DFT results

BaAl2As2 (R-3m) / PET-OMat-S (machine-learned potential) / polycrystalline shear modulus in the Voigt-Reuss-Hill approximation: 35.18 GPa / Hill Young's modulus E_H: 86.10 GPa / elastic stiffness c11: 102.2 GPa / elastic stiffness c12: 23.09 GPa / elastic stiffness c13: 29.99 GPa / elastic stiffness c33: 96.65 GPa
TiPtAuCu (I-4m2) / DFT-PBEsol / lowest zone-center optical phonon frequency (negative if imaginary): 92.61 cm^-1
Sn2Si3C4Ge (P3m1) / DFT-HSE06 / N(E) within ~0.2 eV of E_F: 0.080 states/eV per atom
cubic BAs (F-43m), +1.6% uniaxial strain along [110] / mBEEF / cell volume per atom: 14 Å3/atom; vs expt.: unstrained BAs (F-43m): volume 13.63 Å³/atom (diffraction)
Rb2AgCuTe2 (P-6m2) / PET-MAD-S 1.6+D3(BJ) (machine-learned potential) (remark: without LO-TO splitting) / top zone-centre optical mode: 173 cm^-1
chalcopyrite-type zinc silicon phosphide, uniaxial [100] strain of +0.8% / DFT-r2SCAN / c-axis lattice parameter: 10.43 Å / ρ: 3.409 g/cm3 / ⟨d_NN⟩: 2.282 Å / shortest Zn nearest-neighbour distance: 2.364 Å / maximum first-shell Zn–neighbour separation r_max: 2.365 Å / average transverse strain: -0.237 %; vs expt.: unstrained ZnSiP2 (I-42d): a = 5.4, c = 10.44 Å, density 3.35 g/cm³ (298 K, pycnometry)
Ga3Al3P4Bi2 (Pmm2), on the lattice of Ga3Al3P4Sb2 / DD-RSH-CAM / calculated lowest direct bandgap: 0.807 eV
SrMgAu2Al2 (P-3m1) / SevenNet-0 (machine-learned potential) / lowest zone-center optical phonon frequency (negative if imaginary): 43.60 cm^-1
VPdAl2 (P4/mmm) / HISS / lowest zone-center optical phonon frequency (negative if imaginary): 172.3 cm^-1
GeSi3C4 (P-4m2), uniaxial [001] strain of +3% / DFT-r2SCAN / energy relative to the unstrained structure: 10.01 meV atom⁻¹ / uniaxial stress (tension positive): 10.19 GPa
LuScHfC2 (Imm2) / DFT-PBEsol / cell volume per atom: 16 Å3/atom
InGa2BP4 (R3m), under biaxial strain of +0.5% in the (0001) plane / DFT-r2SCAN / lowest zone-center optical phonon frequency (negative if imaginary): 54.43 cm^-1
MgZnTe2 (P-4m2), uniaxial [001] strain of -2.4% / PBEsol+D3(BJ) / cell volume per atom: 29 Å3/atom
Au2GeSSe2 (Cmc21) / DFT-r2SCAN / ρ: 6.628 g/cm3 / ⟨d_NN⟩: 2.348 Å / unit-cell parameter b: 8.250 Å / c-axis lattice parameter: 5.968 Å / mean distance d_avg of the 4 nearest atoms from the Au site: 2.717 Å
ScCdPt4 (F-43m) / DFT-HSE06 / K_0: 190 GPa
Au3Cu2In (P-6m2), on the lattice of Au3Ag2In / DFT-PBEsol / ⟨d_NN⟩: 2.794 Å / mean distance d_avg of the 12 nearest atoms from the Cu site: 2.887 Å
Zn4S3Te (Pmm2) / r2SCAN+rVV10 / maximum zone-centre phonon frequency ω_max of the modelled cell: 303.7 cm^-1
Sr2In2PAs (P-6m2) / HSE12+SOC / calculated bandgap: 0.0 eV
Pb4ZnS3Se2 (I4mm) / DFT-r2SCAN / formation enthalpy: -0.6 eV per atom
Sc3AlO (Pmmm) / MACE-MPA-0 (machine-learned potential) / lowest zone-center optical phonon frequency (negative if imaginary): 141.3 cm^-1
GaAl5P5Sb (P3m1) / DFT-r2SCAN / formation enthalpy: -0.6 eV per atom
MgCdSeTe (I212121) / optPBE-vdW / cell volume per atom: 32 Å3/atom
ScAlSi2O7 (C2) / r2SCAN+rVV10 / harmonic mean of the directional hole effective masses: 2.439 mₑ
rubidium silicide (P3m1) / rev-vdW-DF2 / N(E) within ~0.2 eV of E_F: 0.394 states/eV per atom
EuGe2-type barium disilicide, under biaxial strain of -1.5% in the (10-10) plane / DFT-r2SCAN / cell volume per atom: 25 Å3/atom; vs expt.: unstrained BaSi2 (P-3m1): volume 25.20 Å³/atom (diffraction)
BaCu2O2 (I41/amd) / MACE-MPA-0 (machine-learned potential) / cell volume per atom: 17 Å3/atom; vs expt.: volume 16.48 Å³/atom (diffraction)
AlBN2 (R3m), external pressure of 20 GPa / DFT-r2SCAN / volumetric change: -6.483 %
Be2ZnCd3Te6 (P1) / DFT-HSE06 / effective mass of electrons: 0.14 mₑ
SrLaAg2Sb2 (P-3m1) / DFT-HSE06 / formation enthalpy: -0.9 eV per atom
anti-NiAs-type niobium nitride, external pressure of 5 GPa / DFT-PBEsol / K_0: 364 GPa; vs expt.: NbN (hexagonal epsilon-NbN, P63/mmc) at ambient pressure: bulk modulus 373.3 GPa (ceramic, 300 K, ultrasonic interferometry)
Mo6As5P (P-62m) / PBEsol+DMFT / calculated bandgap: 0.0 eV
Ru2RhNiAl4 (Pmm2) / DFT-HSE06 / lowest zone-center optical phonon frequency (negative if imaginary): 130.7 cm^-1